| Compound | Symmetry | Case | experimental value | Method | Remark | Result |
|---|---|---|---|---|---|---|
| Mg1 O8 Sn1 Ta2 | Amm2 | - | - | GGA-PBE | - | mean electron effective mass 1.02 electron masses |
| marcasite-type RuTe2 | Pnnm | +3.6% uniaxial strain along [100] | unstrained RuTe2 (Pnnm): volume = 22.66 Å³/atom (diffraction) | PBE+rVV10L | - | volume 23.5 Å³ per atom |
| Ca3Ag3PSb2 | P-6 | on the lattice of Ca3Ag3PAs2 | - | GGA-PBEsol | doubtful | shear modulus (Hill average) 48.76 GPa; Young's modulus (Hill average) 126.1 GPa; elastic constant C11 154.4 GPa; elastic constant C12 60.87 GPa; elastic constant C13 81.96 GPa; elastic constant C33 158.8 GPa |
| Bi1 Co4 Ge1 | P-6m2 | - | - | SevenNet-0 (machine-learned potential) | - | volume 13.7 Å³ per atom |
| Nb2W2S7Se | P3m1 | +3% uniaxial strain along [1-100] | - | MS2 | doubtful | density of states within about 0.4 eV of the Fermi level 0.352 states/eV per atom |
| ordered Zr0.8Ti0.2O2 | R-3m | - | - | rigid-ion Morse (force field) | - | volume 10.8 Å³ per atom |
| WO3 | Pm-3m | - | - | revTPSS | without LO-TO splitting | highest zone-center phonon frequency 574 cm⁻¹ |
| Nb1 O8 V3 | Cm | ferromagnetic | - | GGA-PBEsol | - | volume 11.7 Å³ per atom |
| C2 Ti1 W1 | Pmm2 | - | - | PET-MAD-S 1.6 (machine-learned potential) | - | bulk modulus 272 GPa |
| ordered Cd0.5Hg0.25Zn0.25S | P3m1 | P3m1 ordering, 10% unlike pairs | - | Stillinger-Weber (force field) | - | volume 23.5 Å³ per atom |
| SnSi5C6 | P3m1 | +2.25% biaxial strain in the (0001) plane | - | PBE+D3 | - | mean electron effective mass 0.38 electron masses |
| InNbS4 | R-3m | at 10 GPa | - | GGA-PBEsol | - | change in volume -9.559 % |
| K4 O6 Sb1 Ta1 | P3 | - | - | SevenNet-l3i5+D3(BJ) (machine-learned potential) | without LO-TO splitting | highest zone-center phonon frequency 786 cm⁻¹ |
| Ge3 K1 P3 | Pmc2_1 | +2.4% (001) biaxial strain | - | r²SCAN | - | computed smallest direct gap 1.333 eV |
| KLaSn2O6 | Amm2 | on the lattice of KLaTi2O6 | - | revPBE | - | computed smallest direct gap 2.628 eV |
| N7 Ti4 Zr3 | R3m | - | - | GGA-PBE | - | density of states within about 0.4 eV of the Fermi level 0.397 states/eV per atom |
| CoTi2Al | R3m | - | - | EAM (force field) | doubtful: it relaxed to a cell whose proportions differ from the given one's by over 8% | bulk modulus 99 GPa |
| Re1 S4 W1 | Pm | - | - | optB88-vdW | - | density of states within about 0.4 eV of the Fermi level 0.284 states/eV per atom |
| Ge3Si2 | R3m | - | - | GFN1-xTB (tight binding) | - | lowest optical phonon at the zone centre (negative if imaginary) 43.83 cm⁻¹ |
| Cu2 In1 O4 Sc1 | P2/m | -1.5% uniaxial strain parallel to [100] | - | GGA-PBEsol | - | lattice constant a 5.579 Å; lattice constant b 3.270 Å; lattice constant c 6.018 Å; density 5.563 g/cm³; mean distance to the nearest neighbour 1.901 Å; shortest distance from O to its first shell of neighbours 1.817 Å |
| zinc-blende InP | F-43m | +2.4% uniaxial strain along [001] | - | PBE+D3(BJ) | - | lowest optical phonon at the zone centre (negative if imaginary) 291.5 cm⁻¹ |
| Re3N | P-6m2 | +2% biaxial strain in the (11-20) plane | - | GGA-PBEsol | - | strain normal to the (11-20) plane -1.399 % |
| ordered Y2Mg0.5Zn0.5Se4 | F-43m | 0.5 GPa | - | MACE-MPA-0+D3(BJ) (machine-learned potential) | - | volume 26.9 Å³ per atom |
| Hf2 N6 Nb3 Ti1 | P3m1 | -1.5% uniaxial strain parallel to [11-20] | - | GGA-PBEsol | - | density of states within about 0.4 eV of the Fermi level 0.389 states/eV per atom |
| Mg2GeSiN4 | Pc | - | - | SevenNet-0 (machine-learned potential) | - | bulk modulus 159 GPa |
| wurtzite GaN | P63mc | +0.5% biaxial strain in the (0001) plane | unstrained GaN (P63mc): electronic permittivity = 5.5; unstrained GaN (wurtzite, P63mc): refractive index = 2.4 (at 555 nm, 300 K) | GGA-PBEsol | - | lowest optical phonon at the zone centre (negative if imaginary) 138.9 cm⁻¹; mean electronic relative permittivity 5.886; long-wavelength refractive index (mean over directions) 2.426 |
| Ba2 Cu1 Te3 | P-6 | - | - | PET-OMat-S (machine-learned potential) | - | formation energy -0.87 eV per atom |
| H2CoO2 | P-3m1 | +1.6% biaxial strain in the (0001) plane | - | HSE06 | - | largest spin moment on one atom 2.746 μB |
| Al2PAs | P-4m2 | - | - | GGA-PBEsol | without LO-TO splitting | highest zone-center phonon frequency 438 cm⁻¹ |
| ordered Ge0.75Si0.25O2 | P2/m | - | - | rigid-ion Morse (force field) | - | volume 9.1 Å³ per atom |
| I3 Tl1 | I4/mmm | - | - | PBE+D3(BJ) | - | density 6.263 g/cm³; mean distance to the nearest neighbour 3.283 Å; lattice constant a 4.642 Å; lattice constant c 14.39 Å; mean distance from the Tl site to its 4 nearest neighbours 3.283 Å |
| Fe1 Ni1 Pt2 | P4/mmm | - | - | GGA-PBE | - | density of states within about 0.2 eV of the Fermi level 1.110 states/eV per atom; mean Fermi velocity 3.479 10⁵ m/s; spin polarisation near the Fermi level -45.70 %; largest spin moment on one atom 2.960 μB |